Computed values

wurtzite CdTe [P63mc], shear strain of +3.6% between the [11-20] and [1-100] directions by rSCAN => theoretical E_g 1.07 eV [experimental value: CdTe (P63mc): band gap 1.47 eV (film, UV-Vis absorption)]
Ta2Co6B [Fm-3m], no spin by DFT-PBEsol => a-axis length 7.344 Å, theoretical density 12.18 g/cm3, average nearest-neighbor distance ⟨d_NN⟩ 2.066 Å
cubic intermetallic EuCoZn3 [Pm-3m] by DFT-PBEsol => formation energy -0.10 eV per atom
orthorhombic intermetallic NiAl3 [Pmmm], (001)-plane biaxial strain: +1.6% by vdW-DF => atomic volume 14.9 Å³/atom
full-Heusler Ru2TiSi, uniaxial ε_[110] = +1%, ε_⊥ = 0 by DFT (LDA) => electronic DOS in a window of about ±0.2 eV centered on the Fermi energy 0.036 states/eV per atom
tetragonal vanadium oxide V3O [I-42m] by DFT-PBEsol => lowest q = 0 optical phonon frequency ν_opt (minus sign if imaginary) 111.4 cm⁻¹
tetragonal strontium magnesium phosphide SrMg2P2 [I4/mmm] by DFT-PBEsol => m_e* 0.27 m_e
orthorhombic zirconium niobium iron phosphide ZrNbFe2P2 [Pmn21] by DFT-r2SCAN (remark: doubtful: the average over energy may be far from the value at the Fermi level itself, and can even change the other way) => electronic DOS in a window of about ±0.4 eV centered on the Fermi energy 0.585 states/eV per atom
triclinic niobium oxide Nb2O5 [P-1], at 16 GPa by DFT (LDA) => m_e* 1.27 m_e [experimental value: Nb2O5 (phase not stated) at ambient pressure: electron mass 3 m_e (density-of-states)]
Ca6HfS8 [Fm-3m] by MACE-MPA-0 (machine-learned potential) => VRH shear modulus G 32.95 GPa, VRH Young's modulus 81.25 GPa, C11 105.2 GPa, C12 23.42 GPa, C44 28.52 GPa, Voigt-Reuss-Hill Poisson ratio ν_VRH 0.233
tetragonal zirconium cobalt germanide ZrCo2Ge3 [I4/mmm], (001)-plane biaxial strain: -2% by PET-OMat-S (machine-learned potential) => atomic volume 15.2 Å³/atom
Ba3La6Fe2Co [P-31m] by MACE-MPA-0 (machine-learned potential) => lowest q = 0 optical phonon frequency ν_opt (minus sign if imaginary) -32.63 cm⁻¹
CaCu5-type Ni5La by DFT-PBEsol => theoretical density 8.753 g/cm3, average nearest-neighbor distance ⟨d_NN⟩ 2.489 Å, a-axis length 4.916 Å, unit-cell edge length c 3.919 Å, La-site bond length averaged over the 18 nearest neighbours 3.042 Å [experimental value: density 8.27 g/cm³ (CaCu5 type, from unit cell), a = 5.017, c = 3.977 Å (CaCu5 type, 298 K)]
rhombohedral calcium lanthanum bismuth oxide Ca2LaBiO6 [R-3] by DFT-r2SCAN (remark: doubtful) => direction-averaged hole mass m_h (harmonic mean) 2.786 m_e
monoclinic magnesium vanadium oxide MgV5O12 [C2] by DFT-r2SCAN => maximum site-projected spin moment 1.733 Bohr magnetons
hexagonal molybdenum chromium nitride Mo2CrN [P63/mmc] by DFT-PBEsol => formation energy 0.05 eV per atom
monoclinic intermetallic FePt2Ni [P2/m] by DFT (LDA) => formation energy -0.08 eV per atom
tetragonal intermetallic Cu3AgIn5 [I-4m2] by DFT-r2SCAN => theoretical density 7.963 g/cm3, average nearest-neighbor distance ⟨d_NN⟩ 2.678 Å, a-axis length 4.420 Å, unit-cell edge length c 18.63 Å, Cu-site bond length averaged over the 8 nearest neighbours 2.701 Å
monoclinic PtTaS2Se2 [P2/m] by HSE06+D3(BJ) (remark: doubtful: it includes the strain energy of another functional's geometry) => formation energy -0.61 eV per atom
Ta7Mo [R-3m], +3.6% uniaxial strain along [1-100], other dimensions held by DFT-r2SCAN => electronic DOS in a window of about ±0.2 eV centered on the Fermi energy 1.185 states/eV per atom, strain energy E_s 19.58 meV per atom, uniaxial normal stress (compression negative) 9.480 GPa
tetragonal yttrium hafnium nitride Y4HfN5 [I4/m] by PET-MAD-S 1.6 (machine-learned potential) => atomic volume 14.0 Å³/atom
Ba4GaTaO8 [Cmmm] by DFT (LDA) => m_e* 0.50 m_e
cubic intermetallic DyAuPd4 [F-43m] by DFT-PBEsol => formation energy -0.54 eV per atom
SrPdAgAsSb [P4/nmm] by vdW-DF => electronic DOS in a window of about ±0.2 eV centered on the Fermi energy 0.428 states/eV per atom
C22H12S4 [P-1], at 2 GPa by rVV10 (remark: doubtful: the cell isn't fully relaxed) => theoretical E_g 1.37 eV
rhombohedral LiSbO3 [R-3c] by PBEsol+SOC => theoretical E_g 2.07 eV
orthorhombic intermetallic CoPdNi [Imm2] by DFT-PBEsol => theoretical E_g 0.00 eV
monoclinic Ge2H2Cl4 [P21/c] by EV93 (remark: doubtful) => direction-averaged hole mass m_h (harmonic mean) 9.324 m_e
orthorhombic intermetallic Mn3Cu [Pmmn] by DFT-r2SCAN (remark: doubtful) => net magnetic moment μ 0.76 μB/atom
monoclinic molybdenum sulfide Mo2S3 [P21/m], (001)-plane biaxial strain: +0.75% by GFN1-xTB (tight binding) (remark: doubtful: it relaxed to a cell whose proportions differ from the given one's by over 8%) => atomic volume 18.9 Å³/atom [experimental value: unstrained Mo2S3 (P21/m): volume 16.48 Å³/atom (diffraction)]
SrSiO3 [Pm-3m], -1% biaxial strain in the (001) plane by DFT-r2SCAN => atomic volume 9.7 Å³/atom [experimental value: unstrained SrSiO3 (C2/c): volume 14.87 Å³/atom (293 K, diffraction)]
In5AlAs2P4 [P1], +0.5% biaxial strain in the (010) plane by DFT-r2SCAN => m_e* 0.08 m_e